Calculated properties

VSnS₄, ultrathin sheet | PBEsol | magnetic moment per atom: 0.12 μ_B/atom
AlVSe₂Te₂ (space group No. 6), ultrathin sheet, 1 layer | vdW-DF-C09 | magnetic moment per atom: 0.14 μ_B/atom
(100)-oriented LiMnPO₄ surface (space group No. 82), 4.8 Å film | LDA | magnetic moment per atom: 0.71 μ_B/atom
ZnNi₃TiSiO₈ (space group No. 160) | PBE | magnetic moment per atom: 0.43 μ_B/atom
Al, (0001)-oriented slab, about 12 Å thick, with Fe for the outermost Al | PBEsol | magnetic moment per atom: 1.02 μ_B/atom
(100)-oriented NiCu surface (space group No. 12), 8.1 Å film | revPBE | magnetic moment per atom: 0.15 μ_B/atom
EuZn₂As₂ (space group No. 164) | r2SCAN | magnetic moment per atom: 1.40 μ_B/atom [experimental value: saturation moment per atom = 1.4 μB (trigonal, single crystal, 2 K, VSM magnetization)]
(11-20)-oriented RhCo surface (space group No. 166), 5.2 Å film | PBE | magnetic moment per atom: 1.40 μ_B/atom
(100)-oriented LuCrO₃ surface (space group No. 62), 8.2 Å film | PBEsol (remark: not the ground state) | magnetic moment per atom: 0.60 μ_B/atom
Ag2FeNi3O8 (space group R-3m) | PBE+U | magnetic moment per atom: 0.43 μ_B/atom
(11-20)-oriented MnSiSb₂ surface (space group No. 156), 5.9 Å film | vdW-DF2 | magnetic moment per atom: 0.25 μ_B/atom
(111)-oriented Ni surface (space group No. 225), 10.0 Å film | PBEsol | magnetic moment per atom: 0.63 μ_B/atom
(010)-oriented TiRuO₄ surface (space group No. 65), 10.0 Å film | PBE | magnetic moment per atom: 0.25 μ_B/atom
CdI2-type FeBr₂, ultrathin sheet, 4 layers | LDA | magnetic moment per atom: 1.33 μ_B/atom
TaNbTiVO8 (space group Cm) | r2SCAN | magnetic moment per atom: 0.21 μ_B/atom
Co3Cu3Al2 (space group R-3m) | r2SCAN | magnetic moment per atom: 0.49 μ_B/atom
CoNiCu (space group P3m1), (11-20) surface, 6.2 Å film | r2SCAN | magnetic moment per atom: 0.88 μ_B/atom
Pb₂NiWO₆ (space group No. 225) | r2SCAN | magnetic moment per atom: 0.20 μ_B/atom
NaGdSSe (space group R3m), (11-20) surface, 6.1 Å film | PBEsol | magnetic moment per atom: 1.75 μ_B/atom
(10-10)-oriented RbMnBr₃ surface (space group No. 194), 6.6 Å film | PBE | magnetic moment per atom: 1.00 μ_B/atom
(110)-oriented NbFeZn₂ surface (space group No. 123), 3.9 Å film | PBE | magnetic moment per atom: 0.57 μ_B/atom
K₃CoF₆ (space group No. 225) | PBE+U | magnetic moment per atom: 0.40 μ_B/atom
Mg₄Cr₄P₄Br₃Cl (space group No. 44) | PBEsol | magnetic moment per atom: 1.00 μ_B/atom
Fe2CoNi (space group P4/mmm), (110) surface, 4.1 Å film | PBEsol | magnetic moment per atom: 2.06 μ_B/atom
(001)-oriented lacunar spinel V₄GaS₈ surface (space group No. 216), 14.4 Å film | r2SCAN | magnetic moment per atom: 0.38 μ_B/atom
(010)-oriented WMn surface (space group No. 65), 8.6 Å film | PBEsol | magnetic moment per atom: 0.69 μ_B/atom
(110)-oriented L10 CoPt surface (space group No. 123), 5.7 Å film | PBE | magnetic moment per atom: 1.25 μ_B/atom
HfVO₄ (space group No. 22) | TPSS (remark: doubtful: the cells may be in different spin or electronic states, so their differences needn't come from the stated change) | magnetic moment per atom: 0.17 μ_B/atom
(11-20)-oriented EuGaAl₂As surface (space group No. 156), 6.3 Å film | PBEsol | magnetic moment per atom: 1.38 μ_B/atom
Pt3Ni4 (space group C2/m) | PBE | magnetic moment per atom: 0.55 μ_B/atom
(100)-oriented Ni₂MnGa surface (space group No. 139), 3.7 Å film | LDA | magnetic moment per atom: 1.14 μ_B/atom
(11-20)-oriented Co₆Cu surface (space group No. 166), 4.9 Å film | PBEsol | magnetic moment per atom: 1.47 μ_B/atom